Calculated properties

Crystal  Symmetry  System  Method  Remark  Result  experiment
ordered GaP0.5As0.5  P3m1  fixed In2PAs cell  GFN1-xTB (tight binding)  without LO-TO splitting  highest phonon wavenumber at q = 0 (without LO–TO splitting) 257 cm⁻¹  -
NbWS3Te  P3m1  -  LDA (VWN)  -  density of electronic states g(E) within roughly 0.2 eV on either side of the Fermi level 0.691 states/eV per atom  -
L10 NiFe  P4/mmm  -3% biaxial strain in the (001) plane  r²SCAN  -  density of electronic states g(E) within roughly 0.2 eV on either side of the Fermi level 0.539 states/eV per atom; average Fermi velocity 5.585 10⁵ m/s; spin polarisation near the Fermi level -51.07 %; highest spin moment of any atom 2.836 μB; strain energy per atom 20.78 meV/atom; mean in-plane stress σ∥ (positive = tensile) -10.39 GPa  unstrained Fe0.5Ni0.5 (alloy, Fm-3m): ordered moment 2.6 μB (for Fe, neutron diffraction and magnetometry)
Fe5Ni2  C2/m  (001) plane strained biaxially by +2.4%  GGA-PBE  -  density of electronic states g(E) within roughly 0.2 eV on either side of the Fermi level 1.019 states/eV per atom; spin polarisation near the Fermi level -58.00 %; highest spin moment of any atom 2.691 μB; mean in-plane stress σ∥ (positive = tensile) 7.307 GPa  -
ordered Ba0.5Sr0.5TiO3  Fm-3m  uniaxially strained by +1% along [110]  GGA-PBE  -  average volume per atom 12.7 Å³/atom  -
Fe2Co2PtNi  P4mm  -  GGA-PBE  -  a 2.869 Å; c-axis lattice parameter 8.843 Å; density 11.02 g/cm³; mean NN distance 2.457 Å; shortest Fe–neighbor distance in the first coordination shell 2.401 Å; maximum first-shell bond length around iron 2.487 Å  -
zirconium germanate  P4/nbm  -  GGA-PBE  -  bulk modulus B 215 GPa  ZrGeO4 (I41/a): bulk modulus 238 GPa
δ′-dititanium nitride  -  -  GGA-PBEsol  -  enthalpy of formation -1.47 eV atom⁻¹  Ti2N (P42/mnm): formation enthalpy -397.4 kJ/mol (handbook value quoted as experimental)
Zr4Cu4HgGe  Cmmm  (010) plane strained biaxially by +0.5%  SevenNet-0 (machine-learned potential)  -  average volume per atom 17.4 Å³/atom  -
AlB3N3P  Imm2  -  MS2  -  electron effective mass m* 0.53 m_e  -
ordered BaZr0.5Ti0.5O3  P4/mmm  (001) plane strained biaxially by -4.5%  rigid-ion Morse (force field)  -  average volume per atom 13.1 Å³/atom  -
niobium oxytrichloride  P42/mnm  external pressure of 3 GPa  PET-OMAD-S+D3(BJ) (machine-learned potential)  -  average volume per atom 19.2 Å³/atom  NbOCl3 (P42/mnm) at ambient pressure: volume 23.40 Å³/atom (diffraction)
Fe2CoPdB4  Pm  -  GGA-PBEsol  -  density of electronic states g(E) within roughly 0.2 eV on either side of the Fermi level 0.492 states/eV per atom; spin polarisation near the Fermi level -56.75 %; highest spin moment of any atom 1.005 μB  -
SBr  Aea2  -  rev-vdW-DF2  -  average volume per atom 27.9 Å³/atom  volume 30.02 Å³/atom (diffraction)
Ni2CuSn  Amm2  external pressure of 4.5 GPa  GGA-PBE  -  a 4.259 Å; cell parameter along the b axis 5.303 Å; c-axis lattice parameter 9.258 Å; density 9.518 g/cm³; mean NN distance 2.557 Å; shortest Cu–neighbor distance in the first coordination shell 2.469 Å  -
TaNbO5  P21/m  external pressure of 4 GPa  GGA-PBE  -  theoretical minimum direct energy gap 2.847 eV  -
Mn3S2Se  I-4m2  (001) plane strained biaxially by -1.2%  GGA-PBE  not the ground state  average volume per atom 23.4 Å³/atom  -
Mo2TiN3  P2/m  -  GGA-PBE  -  average volume per atom 10.0 Å³/atom  -
CaPd5  P6/mmm  (0001) plane strained biaxially by +1.6%  GGA-PBEsol  -  density of electronic states g(E) within roughly 0.2 eV on either side of the Fermi level 0.859 states/eV per atom; strain energy per atom 5.902 meV/atom; mean in-plane stress σ∥ (positive = tensile) 3.346 GPa  -
ordered CdSe0.5Te0.5  Pmn21  -  GGA-PBEsol  without LO-TO splitting  highest phonon wavenumber at q = 0 (without LO–TO splitting) 182 cm⁻¹  -
cubic perovskite PTO  -  -  vdW-DF-cx  -  lowest optical-branch frequency at the BZ center (negative for an imaginary mode) -126.3 cm⁻¹  -
LiF  Fm-3m  -  GW (G0W0@PBE)  -  theoretical minimum direct energy gap 13.52 eV  band gap 14.2 eV
rock salt cesium fluoride  Fm-3m  -  PBE+D3  -  average volume per atom 28.7 Å³/atom  volume 27.11 Å³/atom (diffraction)
S2SiO6  P21/c  -  DFT-LDA  -  orientationally averaged effective hole mass (harmonic average) 2.381 m_e  -
4H-zinc sulphide  P63mc  relaxed from P63mc polymorph 2  GGA-PBEsol  doubtful: the k-mesh, or the interpolation on it, may be too coarse  total energy with respect to the P63mc structure (form 1) 0.22 meV/atom  -
Ca2MnVO6  P4/mmm  -  SevenNet-0 (machine-learned potential)  without LO-TO splitting  highest phonon wavenumber at q = 0 (without LO–TO splitting) 562 cm⁻¹  -
NbOTe  Pmn21  -  PET-OMat-S (machine-learned potential)  -  G_Hill 33.41 GPa; isotropic Young's modulus in the Voigt–Reuss–Hill (VRH) scheme 89.38 GPa  -
GaScO3  R32  -  r²SCAN  doubtful: it includes the strain energy of another functional's geometry  enthalpy of formation -2.91 eV atom⁻¹  -
wurtzite AlP  P63mc  -  GGA-PBEsol  -  static dielectric constant 10.6  AlP (F-43m): static permittivity 9.8 (300 K)
TaOS  Pmn21  external pressure of 6 GPa  LAK  -  density of electronic states g(E) within roughly 0.2 eV on either side of the Fermi level 0.445 states/eV per atom  -
PbGeAs2  R3m  -  rev-vdW-DF2  without LO-TO splitting  highest phonon wavenumber at q = 0 (without LO–TO splitting) 277 cm⁻¹  -
ordered Sc0.4In0.2Ga0.4N  R-3m  (0001) plane strained biaxially by +2.25%  PET-MAD-S 1.6 (machine-learned potential)  -  strain energy per atom 16.45 meV/atom; mean in-plane stress σ∥ (positive = tensile) 10.43 GPa  -